Task: estimate the r²SCAN result for InGaTe2 (C2/m).
Answer: formation energy per atom -0.30 eV/atom

Q: What does GGA-PBEsol give for orthorhombic NiFe3B4 (Pmn21, No. 31) ((100) in-plane biaxial strain of +2.25%) (remark: doubtful)?
A: The strain-induced change in total energy is 10.39 meV per atom.

Task: estimate the GGA-PBE result for HfZrVN3 (P3m1) (remark: doubtful).
Answer: cell volume per atom 10.9 Å3/atom

Q: What does GGA-PBE give for orthorhombic ordered Sn0.25Si0.75O2 (Fmm2, No. 42) (under an applied pressure of 3 GPa)?
A: The length of lattice vector a is 5.449 Å, the lattice parameter b is 13.03 Å, the unit-cell parameter c is 13.44 Å, the density ρ is 2.304 g/cm^3, the avg. NN distance rNN is 1.638 Å and the minimum distance from O to its nearest neighbors is 1.599 Å.

Q: What does Stillinger-Weber (force field) give for monoclinic ordered Cd0.6Hg0.2Zn0.2Se (Cm, No. 8) (Cm chemical order, 67% hetero-pairs)?
A: The cell volume per atom is 26.7 Å3/atom.

Task: estimate the r²SCAN result for ThTi2O6 (C2/m) (+3% uniaxial strain along [001], other dimensions held).
Answer: avg. NN distance rNN 1.950 Å, minimum distance from Th to its nearest neighbors 2.331 Å and longest Th bond length in the first coordination shell 2.405 Å

Task: estimate the PET-OMat-S (machine-learned potential) result for Si7Ge4Sn3 (Cm) (+1.2% biaxial strain in the (010) plane).
Answer: cell volume per atom 24.7 Å3/atom

Task: estimate the GGA-PBEsol result for orthorhombic NiFe3O4 (Pmmm, No. 47) ((001) in-plane biaxial strain of -1%) (remark: doubtful).
Answer: electronic DOS in a window of about ±0.2 eV centered on the Fermi energy 0.774 states/eV per atom, degree of spin polarisation around EF -75.94 % and strain-induced change in total energy 1.076 meV per atom

Q: What does EAM (force field) give for trigonal Al5Cu (P-3m1, No. 164) (-4.5% [0001] uniaxial strain, lateral dimensions fixed)?
A: The strain-induced change in total energy is 11.23 meV per atom and the uniaxial stress (+ tensile, − compressive) is -5.069 GPa.

Task: estimate the GGA-PBEsol result for monazite-type BiPO4.
Answer: ⟨dNN⟩ (P site, 4-fold coordination) 1.561 Å

Task: estimate the PET-OMat-S (machine-learned potential) result for monoclinic ordered Sn0.25Si0.25Ge0.5 (C2/m, No. 12) ((001) in-plane biaxial strain of -2%).
Answer: strain-induced change in total energy 7.233 meV per atom and mean in-plane normal stress in the tension-positive convention -2.300 GPa

Q: What does optB88-vdW give for a two-dimensional structure of GeSe?
A: The mean 2D Young's modulus is 33.19 N/m.

Task: estimate the SevenNet-l3i5 (machine-learned potential) result for rhombohedral NbVLi2S6 (R-3, No. 148).
Answer: cell volume per atom 17.8 Å3/atom

Q: What does GGA-PBEsol give for orthorhombic VTiO4 (Pmn21, No. 31) ((001) in-plane biaxial strain of +0.5%)?
A: The longest Ti bond length in the first coordination shell is 2.036 Å and the out-of-plane strain normal to (001) is -0.614 %.

Task: estimate the r2SCAN+D4 result for cubic ordered Al0.75Ga0.25P (P-43m, No. 215) ((111) in-plane biaxial strain of +1.6%).
Answer: hole conductivity effective mass (directional harmonic mean) 0.329 m0

Q: What does GGA-PBE give for tetragonal Sn9Ni7Sr4 (P-4m2, No. 115)?
A: The formation energy per atom is -0.38 eV/atom.

Task: estimate the optB88-vdW result for Ir11Ni (P-6m2) (+2.4% uniaxial strain along [1-100], other dimensions held).
Answer: electronic DOS in a window of about ±0.4 eV centered on the Fermi energy 1.379 states/eV per atom

Experimentally, BPO4 (P3121) at ambient pressure has a volume of 9.48 Å³/atom (diffraction).
Q: What does GGA-PBE give for tetragonal BPO4 (I-4, No. 82) (under an applied pressure of 15 GPa)?
A: The cell volume per atom is 9.0 Å3/atom.

Q: What does GFN1-xTB (tight binding) give for Co3NiSi8 (R-3m) (-3% biaxial strain in the (0001) plane)?
A: The strain-induced change in total energy is 17.64 meV per atom and the mean in-plane normal stress in the tension-positive convention is -6.523 GPa.

Q: What does GW (G0W0 from PBE) give for rhombohedral ordered Sr0.5Ca0.5F2 (R-3m, No. 166) ((0001) in-plane biaxial strain of +3%)?
A: The computed bandgap energy is 10.06 eV.

Q: What does GGA-PBEsol give for monoclinic Ni3CoSi4 (Pm, No. 6)?
A: The formation energy per atom is -0.61 eV/atom.

Task: estimate the GGA-PBEsol result for orthorhombic Al4Cu2NiPt (Pmmm, No. 47) ((001) in-plane biaxial strain of +2%, no out-of-plane cell relaxation).
Answer: avg. NN distance rNN 2.578 Å, minimum distance from Al to its nearest neighbors 2.556 Å and longest Al bond length in the first coordination shell 3.073 Å

Task: estimate the GGA-PBE result for HgZn4S5 (R3m).
Answer: hole conductivity effective mass (directional harmonic mean) 0.457 m0

Q: What does GGA-PBE give for YFeO3 (Pm-3m)?
A: The lowest optical phonon frequency at Γ (imaginary shown as negative) is -119.6 cm-1.

In the lab, unstrained SiO2 (quartz, P3121) shows a band gap of 9.0 eV (approximate).
Q: What does HSE06@PBE give for α-quartz SiO2 (P3221) (+2.4% biaxial strain in the (10-10) plane, other dimensions held)?
A: The computed bandgap energy is 7.29 eV.

Task: estimate the GGA-PBEsol result for YSc2F9 (Cmmm).
Answer: Debye temperature ΘD from the average sound velocity 468.9 K

Q: What does TPSS give for monoclinic Ga5AlP6 (Cm, No. 8)?
A: The computed direct gap Eg,dir is 1.793 eV.

Q: What does r²SCAN give for CsCd4As3 (P4/mmm)?
A: The lowest optical phonon frequency at Γ (imaginary shown as negative) is 39.94 cm-1.

Q: What does r²SCAN give for tetragonal CdPbH4 (P4/mmm, No. 123) (under an applied pressure of 4 GPa)?
A: The electronic DOS in a window of about ±0.2 eV centered on the Fermi energy is 0.073 states/eV per atom.

Task: estimate the HSE result for PbZnSe2 (R-3m).
Answer: computed bandgap energy 0.00 eV

Q: What does HSE06@PBE give for In2AlP2Sb (I-4m2)?
A: The computed direct gap Eg,dir is 0.889 eV.

Task: estimate the GGA-PBEsol result for cubic ordered SrHf0.5Ti0.5O3 (Fm-3m, No. 225) (remark: doubtful: the cells may differ in a second way, such as a distortion that only some of them made, so their differences needn't come from the stated change).
Answer: cell volume per atom 12.8 Å3/atom